Computed values

| Compound | Space group | Theory | Calculated electronic band gap [eV] | observed |
|---|---|---|---|---|
| BaW2O4(PO4)2 | #14 | HSE06 | 5.35 | - |
| CuAlTeSe | #9 | HSE06 | 2.22 | - |
| manganese carbodiimide (MnCN2) | #166 | HSE06 | 3.33 | band gap 3.4 eV (powder, 295 K, N K-edge X-ray emission and absorption) |
| thallium strontium selenide Tl2SrSe2 | #166 | HSE06 | 1.83 | - |
| strontium bismuth oxide Sr5Bi2O2 | #12 | HSE06 | 1.21 | - |
| Co-Be compound CoBe4 | #87 | r2SCAN | 0.00 | - |
| Cr4SnSe8 | F-43m | HSE06 | 0.00 | - |
| YAlCO | #186 | HSE06 | 2.23 | - |